DFT results

Crystal  Space group  System  Functional  Remark  Result  experiment
WRuCu2Al6  Amm2  neutral ruthenium on the aluminum site (site 3 of 6), 30-atom cell  r²SCAN+D3(BJ)-ATM  -  density of states within about 0.4 eV of the Fermi level 0.395 states/eV per atom  -
CsCaP  P4/nmm  neutral vacant phosphorus site, 48-atom cell  r2SCAN meta-GGA  -  mean outward shift of the defect site's first shell of neighbours 0.029 Å; largest shift of a host atom 0.142 Å  -
ZrNbIr10  C2/m  -  BLYP  -  density of states within about 0.4 eV of the Fermi level 0.866 states/eV per atom  -
Fe3Pt6Mn2Ni  C2/m  -  MACE-MPA-0 (machine-learned potential)  not the ground state  volume 14.2 Å³ per atom  -
InGa4P4As  Cm  Si substituting for Ga (site 3 of 4), 1 in 12  r2SCAN meta-GGA  -  lattice constant a 12.97 Å; lattice constant b 3.970 Å; lattice constant c 9.655 Å; mean distance from the doped site to its 4 nearest neighbours 2.297 Å; change in volume per atom -0.378 %  -
NiPt  P2/m  -  HSE06 hybrid DFT  -  net moment 0.68 μB per atom  Ni0.5Pt0.5 (alloy, Fm-3m): saturation moment per atom = 0.22 μB (average moment per atom)
TaFe  Pm-3m  (110) face, 10.7 Å film  DFT (PBEsol)  -  density of states within about 0.2 eV of the Fermi level 0.826 states/eV per atom; spin polarisation near the Fermi level 39.54 %; largest spin moment on one atom 0.951 μB; magnetocrystalline anisotropy (positive for an easy axis) 0.025 meV/atom; magnetocrystalline anisotropy per area of the film (positive for an easy axis) 0.310 mJ/m²; orbital moment of the most magnetic element 0.023 μB  -
Ag8Sn  I4/mmm  -  PET-OMAD-S (machine-learned potential)  -  energy of formation -0.01 eV per atom  -
Al  P31m  -  HSEsol  doubtful  density of states within about 0.4 eV of the Fermi level 0.405 states/eV per atom  -
Ga2AlP2As  P3m1  -  r2SCAN meta-GGA  -  lattice constant a 3.908 Å; lattice constant c 19.15 Å  -
MoRu2  P63/mmc  (0001) face, 19.6 Å film  HSEsol  -  calculated band gap 0.00 eV  -
CsRbMn2Br6  P-6m2  -  HISS  not the ground state  net moment 1.00 μB per atom  -
Cs2BrClF12  R-3  -  AM05  doubtful: it includes the strain energy of another functional's geometry  energy of formation -1.39 eV per atom  -
La2AgGa10  C2/m  -  r2SCAN meta-GGA  -  lattice constant a 6.360 Å; lattice constant b 6.362 Å; lattice constant c 13.24 Å; density 6.916 g/cm³; mean distance to the nearest neighbour 2.664 Å; β of the conventional cell 103.9 °  -
ZnGa2Po3Te  Cm  -  v2-sregTM  -  calculated band gap 0.15 eV  -
Ca2NiCuSn4  Amm2  (010) surface, 10.9 Å film  HSE06 hybrid DFT  -  work function 3.84 eV  -
BaLaF5  C2/c  neutral La-on-Ba antisite, 28-atom cell, from the pure elements  r2SCAN meta-GGA  -  defect formation energy 1.66 eV  -
Ca4AuGa3  Pmm2  neutral vacant calcium site (next to 2 Au and 5 Ga), 32-atom cell, from the pure elements  r²SCAN+rVV10+SOC  doubtful: it includes the strain energy of another functional's geometry  defect formation energy 2.50 eV  -
Ca2Ir3Si  R-3m  neutral H interstitial, 24-atom cell, from the pure elements  TPSS  doubtful: it includes the strain energy of another functional's geometry  defect formation energy 0.06 eV  -
Nb3AlC2N2  P3m1  neutral vacant niobium site (next to 4 C), 32-atom cell, from the pure elements  vdW-DF-cx  doubtful: it includes the strain energy of another functional's geometry  defect formation energy 3.88 eV  -
Mg2Ag3In  P-3m1  (10-10) face, 8.1 Å film  DFT (PBEsol)  doubtful  density of states within about 0.2 eV of the Fermi level 0.307 states/eV per atom  -
Pb2CdS3  Immm  (100) surface, 8.0 Å film  WC  -  electron affinity 3.40 eV  -
FeRhPdZn  F-43m  (110) face, 4.2 Å film  r²SCAN+rVV10  -  surface energy 2.04 J/m²  -
Ni2PdCd4  I4/mmm  -  DFT (PBEsol)  -  density of states within about 0.4 eV of the Fermi level 0.434 states/eV per atom  -
Sc2RuSn  P4/mmm  (110) surface, 9.1 Å film  DFT-LDA  -  work function 4.18 eV  -
Mg2Cd3ZnSe6  Cm  neutral vacant magnesium site (site 2 of 2), 36-atom cell, from the pure elements  HSE06 hybrid DFT  doubtful: it includes the strain energy of another functional's geometry  defect formation energy 5.77 eV  -
Mg2Pt6B  P4/mmm  neutral oxygen at an interstitial site, 36-atom cell, from the pure elements  HSE06 hybrid DFT  doubtful: it includes the strain energy of another functional's geometry  defect formation energy 0.68 eV  -
KCuS  Pnma  -  HSE06 hybrid DFT  -  volume 30.3 Å³ per atom  -
Ag4Cu3Al  R3m  -  DFT (PBEsol)  -  volume 14.6 Å³ per atom  -
NaIn2GaI4  P2/m  neutral I vacancy (next to 1 Ga, 3 In and 2 Na), 32-atom cell  vdW-DF-cx  -  net spin moment of the cell 0.995 μB; largest spin moment on one atom 0.098 μB  -
V2AlC MAX phase  P63/mmc  titanium-on-vanadium substitution, 1 in 16  r2SCAN meta-GGA  -  substitution energy -0.38 eV  -
Zr4AuIn3  P4/mmm  -  r²SCAN+SOC  -  density of states within about 0.4 eV of the Fermi level 0.620 states/eV per atom  -